Simulation summary

compound & space group & method & remark & result & experimental value \\
\hline
RbEuAsSe3 & P21/c & r2SCAN+rVV10 & the magnetic order is undecided & largest atom-resolved magnetic moment 6.82 μ_B; magnetic polarization J 0.46 T; energy of the lowest non-ferromagnetic order relative to the ferromagnetic state 0.0 meV per magnetic atom & - \\
Ni$_{3}$CoFe & Cmcm & DFT (r2SCAN) & - & largest atom-resolved magnetic moment 3.07 μ_B; magnetic polarization J 1.49 T; absolute value of the spin polarization at E$_{F}$ 56 %; energy of the lowest non-ferromagnetic order relative to the ferromagnetic state 38 meV per magnetic atom & - \\
Sc$_{4}$C$_{2}$I$_{5}$ & C2/m & r2SCAN+rVV10 & - & largest atom-resolved magnetic moment 0.20 μ_B; magnetic polarization J 0.00 T; absolute value of the spin polarization at E$_{F}$ 0.00 %; energy of the lowest non-ferromagnetic order relative to the ferromagnetic state -12 meV per magnetic atom & - \\
Bi$_{2}$Ti$_{2}$CaO & P4/mmm & DFT (r2SCAN) & - & largest atom-resolved magnetic moment 0.51 μ_B; magnetic polarization J 0.00 T; absolute value of the spin polarization at E$_{F}$ 0.00 %; energy of the lowest non-ferromagnetic order relative to the ferromagnetic state -20 meV per magnetic atom & - \\
CuBi$_{16}$Sr$_{7}$O$_{48}$ & C2/m & hybrid DFT (HSE06) & the magnetic order is undecided & largest atom-resolved magnetic moment 0.80 μ_B; magnetic polarization J 0.01 T & - \\
CoHfSi & Pnma & DFT (r2SCAN) & - & largest atom-resolved magnetic moment 0.81 μ_B; magnetic polarization J 0.22 T; absolute value of the spin polarization at E$_{F}$ 16 %; energy of the lowest non-ferromagnetic order relative to the ferromagnetic state 17 meV per magnetic atom & - \\
AlMn$_{4}$V$_{3}$ & Pmmm & DFT (r2SCAN) & - & largest atom-resolved magnetic moment 3.00 μ_B; magnetic polarization J 0.44 T; absolute value of the spin polarization at E$_{F}$ 58 % & - \\
Mn$_{2}$CsP$_{2}$ & I4/mmm & DFT (r2SCAN) & - & largest atom-resolved magnetic moment 3.50 μ_B; magnetic polarization J 0.00 T; absolute value of the spin polarization at E$_{F}$ 0.00 %; energy of the lowest non-ferromagnetic order relative to the ferromagnetic state -259 meV per magnetic atom & ordered moment 2.94 μB (for Mn, at 3.5 K, by neutron diffraction, on a powder) \\
rock-salt MnO & Fm-3m & r2SCAN+U & - & largest atom-resolved magnetic moment 4.25 μ_B; magnetic polarization J 0.00 T; energy of the lowest non-ferromagnetic order relative to the ferromagnetic state -71 meV per magnetic atom & ordered moment 4.79 μB (for Mn) \\
2H-silver iron oxide & - & r2SCAN+U & - & largest atom-resolved magnetic moment 4.01 μ_B; magnetic polarization J 0.00 T; energy of the lowest non-ferromagnetic order relative to the ferromagnetic state -13 meV per magnetic atom & - \\
AlLa$_{2}$Te & Cmcm & DFT (r2SCAN) & the magnetic order is undecided & largest atom-resolved magnetic moment 0.10 μ_B; magnetic polarization J 0.00 T; absolute value of the spin polarization at E$_{F}$ 0.00 % & - \\
Zr$_{8}$Al$_{3}$GaFe$_{4}$Ca$_{12}$Si$_{4}$O$_{48}$ & C2 & r2SCAN+U & - & largest atom-resolved magnetic moment 3.78 μ_B; magnetic polarization J 0.00 T; energy of the lowest non-ferromagnetic order relative to the ferromagnetic state -9 meV per magnetic atom & - \\